Computed values

r2SCAN run on Hf3GeO8 (Cmmm) finished: volume = 10.3 Å³/atom
GFN1-xTB (tight binding) run on SnSi4Ge5 (Cm), under biaxial strain of +3.6% in the (010) plane (remark: doubtful: the gap is so narrow that the bands may be crossed or inverted) finished: theoretical VBM–CBM gap = 0.11 eV
PBE run on Sr3Zr2O7 (I4/mmm) finished: volume = 15.2 Å³/atom
PET-OMat-S (machine-learned potential) run on MnCoPtNi (Pmmm) (remark: without LO-TO splitting) finished: highest Γ-point phonon frequency = 244 cm⁻¹
r2SCAN run on AuPb2Sn2 (Ccc2), under biaxial strain of -1% in the (001) plane finished: length of lattice vector a = 6.678 Å, lattice parameter b = 11.98 Å, lattice constant c = 6.820 Å, ρ = 10.34 g/cm3, nearest-neighbor distance averaged over all atoms = 2.926 Å, shortest Au nearest-neighbour distance = 2.872 Å
SevenNet-0 (machine-learned potential) run on Cd2AsBr (P3m1) finished: elastic stiffness constant C44 = 1.88 GPa
r2SCAN run on Mn2OS (R-3m), FM ordering finished: net magnetization = 2.33 Bohr magnetons per atom
HSE06@PBE run on HfSSe (P3m1) finished: theoretical min. direct gap = 2.539 eV
PBEsol run on orthorhombic tridymite (SiO2) (C2221), under biaxial strain of -1.6% in the (100) plane finished: volume = 14.8 Å³/atom; vs experiment: unstrained SiO2 (C2221): volume 15.08 Å³/atom (diffraction)
PBEsol run on TiO2 (Pnma) finished: length of lattice vector a = 5.916 Å, lattice parameter b = 3.721 Å, lattice constant c = 8.999 Å, ρ = 2.678 g/cm3, nearest-neighbor distance averaged over all atoms = 1.823 Å, shortest O nearest-neighbour distance = 1.768 Å; vs experiment: TiO2 (rutile, P42/mnm): density 4.23 g/cm³ (natural mineral)
PBEsol run on Fe3CoPd2 (P3m1) (remark: doubtful) finished: net magnetization = 1.73 Bohr magnetons per atom
WC run on Ta2VC3 (P-3m1) finished: electronic density of states near the Fermi level (within about 0.2 eV) = 0.403 states/eV per atom
RPBE run on CsPd2O3 (R-3m) (remark: doubtful) finished: hole effective mass m_h* harmonically averaged over directions = 1.120 m0
PET-OMat-S (machine-learned potential) run on HfV3Si4 (Pm) finished: G_Hill = 89.51 GPa, E_VRH = 227.5 GPa
PBEsol run on In2AlP2As (P3m1) finished: electron effective mass = 0.06 m0
SevenNet-0 (machine-learned potential) run on InGaAlP3 (Cm), -3% uniaxial strain along [010] finished: strain energy = 5.346 meV atom⁻¹, applied uniaxial stress (σ > 0 for tension) = -2.498 GPa
PBE run on NbTiSiGe (Pmmm), at p = 2.5 GPa finished: volume = 15.7 Å³/atom
B3LYP run on Bi4Sb2Te9 (C2/m) finished: theoretical VBM–CBM gap = 0.75 eV
PBEsol run on PbCdSnH2 (P3m1) finished: formation energy per atom = 0.26 eV per atom
PBEsol run on Hf3Zr2B4N (R3m) finished: volume = 13.4 Å³/atom
PBEsol run on LaYO3 (P3m1), at p = 2.5 GPa finished: theoretical min. direct gap = 4.337 eV
SevenNet-l3i5 (machine-learned potential) run on Cr6IrPd (P-6m2) (remark: without LO-TO splitting) finished: highest Γ-point phonon frequency = 299 cm⁻¹
PBEsol run on β-SrSi2 finished: electronic density of states near the Fermi level (within about 0.2 eV) = 0.277 states/eV per atom
PET-MAD-S 1.6 (machine-learned potential) run on SiSn (P63mc) finished: relative energy E_rel (reference: P-3m1 structure) = -23.49 meV atom⁻¹
PET-MAD-S 1.6+D3(BJ) (machine-learned potential) run on Sr2TiSnO6 (Fm-3m), under biaxial strain of +0.5% in the (110) plane finished: strain energy = 0.699 meV atom⁻¹, ⟨σ_∥⟩ (tension positive) = 1.747 GPa
LDA run on Ge2Ga2Te5 (R3m), under biaxial strain of +0.75% in the (0001) plane finished: strain energy = 0.865 meV atom⁻¹, ⟨σ_∥⟩ (tension positive) = 0.700 GPa
PBE run on Ru2CoPdSi8 (R-3m) finished: length of lattice vector a = 3.884 Å, lattice constant c = 40.87 Å, ρ = 5.524 g/cm3, nearest-neighbor distance averaged over all atoms = 2.391 Å
PBE run on Nb2CoC2 (P4/mbm) finished: volume = 10.7 Å³/atom
GFN1-xTB (tight binding) run on wurtzite SiGe (P63mc), biaxially strained by -2.4% in the (0001) plane, cell otherwise fixed (remark: without LO-TO splitting) finished: highest Γ-point phonon frequency = 366 cm⁻¹; vs experiment: Si0.5Ge0.5 (diamond-type random alloy, Fd-3m): highest zone-centre phonon 490 cm⁻¹ (film, 300 K, Raman scattering)
PBEsol run on Ba2ZrSnO6 (P4/mmm), +1% biaxial strain in the (001) plane, other dimensions held (remark: doubtful) finished: hole effective mass m_h* harmonically averaged over directions = 1.162 m0
PBEsol run on Ba2TiSnO6 (P4/mmm), under biaxial strain of +1% in the (001) plane finished: volume = 13.5 Å³/atom
HSE06 run on rock-salt MgSe finished: theoretical VBM–CBM gap = 2.69 eV; vs experiment: MgSe (zinc blende, F-43m): band gap 4.05 eV (300 K)